[HSE06 hybrid DFT] Ge1 Rh2, (100) slab, about 11 Å thick, with Co for the outermost Rh (remark: doubtful): vacuum work function = 4.3 eV
[HSE06 hybrid DFT] CrRu2 (space group C2/m), (100) surface, 18.5 Å film: average DOS within approximately ±0.2 eV of the Fermi level = 0.704 states/eV per atom
[r2SCAN meta-GGA] B1 Ga1 P1 Sb1 (space group Cm, monoclinic), Si at the P position (Si_P) (next to 1 B), 1 in 6: substitution energy = 1.1 eV
[HSE06 hybrid DFT] SrPdCuGe2 (space group I-4m2), (100) surface, 4.3 Å film: calculated energy band gap = 0.0 eV
[r2SCAN meta-GGA] Pd8 Pt1(001) slab (space group I4/mmm, tetragonal), 5.8 Å film: calculated energy band gap = 0.0 eV
[r²SCAN+D3(BJ)-ATM] Na2 O4 Rb1 Sb1(100) slab (space group I-42m, tetragonal), 8.9 Å film: conduction band minimum below the vacuum level = 3.4 eV
[DFT-LDA] Ca1 In4 Zn1 (space group Cmcm, orthorhombic) (remark: doubtful): average DOS within approximately ±0.4 eV of the Fermi level = 0.366 states/eV per atom
[r2SCAN meta-GGA] ordered Si0.5Ge0.5 (space group Imm2, orthorhombic): a = 7.851 angstrom, b lattice parameter = 7.853 angstrom, lattice parameter c = 11.07 angstrom
[BEEF-vdW] ordered CdSn0.5Ge0.5As2 (space group I-4, tetragonal), neutral Cd vacancy defect (Vac_Cd) (site 2 of 2), 32-atom cell: calculated energy gap between occupied and unoccupied states = 0.000 eV
[rSCAN] Sn8Si7C (space group P1), neutral Si vacancy (site 3 of 7), 32-atom cell, from the pure elements (remark: doubtful: it includes the strain energy of another functional's geometry): E_form = 0.2 eV
[r²SCAN+SOC] Nb1 Pd3 Zn2 (space group P4/mmm, tetragonal), Ti at the Nb position (Ti_Nb), 1 in 4 (remark: doubtful: it includes the strain energy of another functional's geometry): substitution energy = -0.4 eV
[HSE06 hybrid DFT] ordered MgS0.8Se0.2 (space group I4/mmm, tetragonal), Au at the Mg position (Au_Mg) (next to 2 S and 4 Se), 1 in 25 (remark: doubtful): net magnetic moment of the simulation cell (spin only) = 0.500 Bohr magnetons, largest atomic spin magnetic moment = 0.145 Bohr magnetons
[r2SCAN meta-GGA] Pt3 Ti1 (space group I4/mmm, tetragonal): V/N = 15 Å3/atom; vs measured: Pt3 Ti1 (P-3m1): volume 14.61 Å³/atom (diffraction)
[r2SCAN meta-GGA] Ba2Pd3AgSb4 (space group P-4m2): average DOS within approximately ±0.4 eV of the Fermi level = 0.435 states/eV per atom
[PET-OMAD-S (machine-learned potential)] Mo1 S8 Ti1 W2 (space group P3m1, trigonal), Bi at the Mo position (Bi_Mo), 1 in 4 (remark: doubtful: it includes the strain energy of another functional's geometry): substitution energy = 6.3 eV
[DFT (PBEsol)] Co1 Ni1 Pt4(110) slab (space group P4/mmm, tetragonal), 3.8 Å film: average DOS within approximately ±0.2 eV of the Fermi level = 1.574 states/eV per atom, electron spin polarization in an energy window around E_F = -27.01 %, largest atomic spin magnetic moment = 2.088 Bohr magnetons